Computed values

HSE06@PBE predicts that tetragonal CsAuBr3 perovskite (No. 139) has a calculated band gap of 1.1 eV. Measurements on CsAuBr3 (I4/mmm) find a band gap of 1.6 eV (optical measurement).

rev-vdW-DF2 predicts that SnGeSe2 (No. 31) (-1.5% biaxial strain parallel to (010)) (remark: doubtful: the gap is so narrow that the bands may be crossed or inverted) has a calculated band gap of 0.1 eV.

HSE03 predicts that ZnSe (No. 186) (in the unit cell of ZnS) has a calculated band gap of 3.1 eV. Measurements on unstrained ZnSe (wurtzite, P63mc) find a band gap of 2.8 eV.

HSE06 hybrid DFT gives a sheet of CaMg2I6 a calculated band gap of 4.6 eV.

HSE06@PBE predicts that Sn4S2TeSe (No. 6) (+2.4% (001) biaxial strain, out-of-plane dimension fixed) (remark: doubtful: the step to a band edge, which was taken from another method's bands, may not hold here) has a calculated band gap of 1.2 eV.

r2SCAN meta-GGA gives GeSi2N4 (No. 74) (+1.6% biaxial strain parallel to (001)) a calculated band gap of 2.4 eV.

HSE03 predicts that HgZn3SeTe3 (No. 156) (external pressure of 3 GPa) has a calculated band gap of 0.7 eV.

GGA-PBE gives Ta4W4SiCN4 (C222) a calculated band gap of 0.0 eV.

HSEsol gives Mg2Zn3S4Se (R3m) a calculated band gap of 2.8 eV.

GGA-PBEsol gives WMoSi4 (No. 12) (-4.5% biaxial strain parallel to (001)) a calculated band gap of 0.0 eV.

GW (G0W0@LDA) gives CsRbClI (No. 99) (-2.4% biaxial strain parallel to (001)) a calculated band gap of 6.3 eV.

rev-vdW-DF2 predicts that WB4 (Immm) (+0.75% biaxial strain in the (001) plane) has a calculated band gap of 0.0 eV.